- C6HBr2N3O6 (C2), at 1.5 gigapascals: rVV10 atomic volume 12.8 A^3/atom [lab value: C6HBr2N3O6 (C2) at ambient pressure: volume = 14.61 Å³/atom (296 K, diffraction)]
- Cd5Cu3 (I4mm): PET-MAD-S 1.6 (machine-learned potential) atomic volume 17.1 A^3/atom
- CaIrGaSn (Cmc2_1), at 1.5 gigapascals: PBEsol atomic volume 19.8 A^3/atom
- ZrNbSe4 (P2/m), -3% uniaxial strain along [001]: GFN1-xTB (tight binding) (remark: doubtful: it relaxed to a cell whose proportions differ from the given one's by over 8%) atomic volume 20.3 A^3/atom
- Hg5Se4Te (P3m1), -1% [0001] uniaxial strain: r²SCAN atomic volume 30.8 A^3/atom
- ZrPtS3Se (Pm): r²SCAN+rVV10 atomic volume 21.5 A^3/atom
- cubic perovskite potassium manganese chloride: r²SCAN atomic volume 25.0 A^3/atom
- Hf4N3 (C2/m), under biaxial strain of -1% in the (001) plane: HSE06 atomic volume 13.0 A^3/atom
- Cd4SSe2Te (P4/mmm): PBEsol atomic volume 23.0 A^3/atom
- Pd4Ag2ZnCd (P4/mmm): r²SCAN atomic volume 15.8 A^3/atom
- ZrTiCu (P4/nmm): SevenNet-l3i5 (machine-learned potential) atomic volume 17.1 A^3/atom
- TiZrW2C4 (P2/m): r²SCAN+SOC atomic volume 10.9 A^3/atom
- CuPdNi2Al2 (Amm2): r²SCAN+rVV10 atomic volume 12.3 A^3/atom
- Ba2TiGeO6 (P4/mmm): HSE06 atomic volume 12.2 A^3/atom
- Ga3AlN2As2 (P3m1): r²SCAN atomic volume 16.3 A^3/atom
- kotulskite (PdTe) (P63/mmc): SevenNet-l3i5 (machine-learned potential) atomic volume 22.1 A^3/atom [lab value: volume = 21.17 Å³/atom (diffraction)]